crystal  space group  measured  method  modulus of elasticity in shear [GPa]  elastic modulus (E) [GPa]
Sb7Te  R-3m, #166  -  r2SCAN+rVV10  17  45
LuWC2  Fd-3m, #227  -  r2SCAN meta-GGA  194  465
Ti5Re3Ru  I4mm, #107  -  r2SCAN meta-GGA  76  204
HfW2B3  Pnma  -  r2SCAN meta-GGA  203  497
Mg3Hf4Co4Cu3Sb7  R3  -  r2SCAN meta-GGA  69  171
VCr2C  Cmcm, #63  -  r2SCAN meta-GGA  158  403
Mn3Co3Bi2  P-6m2, #187  -  r2SCAN meta-GGA  26  69
CsCuZn12Al2  P-62m, #189  -  r2SCAN+rVV10  20  53
Hf35TlSn3GeC28Sb10  R3, #146  -  r2SCAN meta-GGA  37  90
V4WC4  I4/m, #87  -  r2SCAN meta-GGA  182  447
LiSrCaMg2AlN4  C2/m, #12  -  r2SCAN meta-GGA  85  202
Ba2NbO4  I4/mmm, #139  -  r2SCAN meta-GGA  55  143
CsNb7W2Si18N36  P-6m2  -  r2SCAN meta-GGA  42  104
Sn3Ge5O12  R-3  -  r2SCAN meta-GGA  27  65
TaS5  P21/m  -  r2SCAN+D4  17  43
MnFeCo2  P4/nmm, #129  -  r2SCAN meta-GGA  109  268
Mg3VO4  Pm-3m, #221  -  r2SCAN+U  128  307
Ca4TiSn3O12  P-1, #2  -  r2SCAN meta-GGA  94  239
Co5Ir4  Cmcm  -  r2SCAN meta-GGA  147  374
Ba6Mg19In4  F-43m, #216  -  r2SCAN meta-GGA  21  50
Mn(TeO4)(TeO3)  P-3, #147  -  r2SCAN+U+rVV10  22  55
ordered K0.75Li0.25NbO3  P4mm, #99  -  r2SCAN meta-GGA  77  193
Cu4Al3Te7  Imm2, #44  -  r2SCAN meta-GGA  23  60
hexagonal TaB2  -  shear modulus 228 GPa (powder), Young's modulus 551 GPa (powder)  r2SCAN meta-GGA  205  507